FeSe, sheet, -1.6% biaxial strain in its plane
functional: DFT (PBE)
remark: doubtful
mean distance to the nearest neighbour: 2.298 Å
height between the outermost atoms: 2.828 Å
shortest distance from Se to its first shell of neighbours: 2.298 Å
longest distance from Se to its first shell of neighbours: 2.298 Å

ordered Sn₀.₂₅Ge₀.₂₅Si₀.₅O₂ in Cmm2
functional: SevenNet-l3i5 (machine-learned potential)
volume: 9.5 Å³/atom

ordered W₀.₅Mo₀.₅N in P3m1, P3m1 order with 6% unlike pairs
functional: DFT (PBEsol)
volume: 9.9 Å³/atom

EuGaO₃ in C2/m, +0.8% uniaxial strain along [100]
functional: HSE06 hybrid DFT
largest spin moment on one atom: 5.900 μB

Se₄WZr in P3m1
functional: PET-MAD-S 1.6 (machine-learned potential)
remark: doubtful: it includes the strain energy of another functional's geometry
formation energy: -0.88 eV/atom

TaNb3As2Bi2 in Pmm2, +4.5% uniaxial strain along [001], other dimensions held
functional: DFT (PBEsol)
calculated band gap: 0.00 eV

L10 NiFe in P4/mmm
functional: DFT-LDA
magnetic moment: 1.54 μB/atom
lab value: Fe0.5Ni0.5 (alloy, Fm-3m): saturation moment per atom 1.69 μB (experimental value quoted from Swartzendruber et al.)

CHfN₂Ti₂ in Imm2, +0.5% uniaxial strain along [100]
functional: DFT (PBEsol)
longest distance from Hf to its first shell of neighbours: 2.223 Å
mean transverse strain: -0.109 %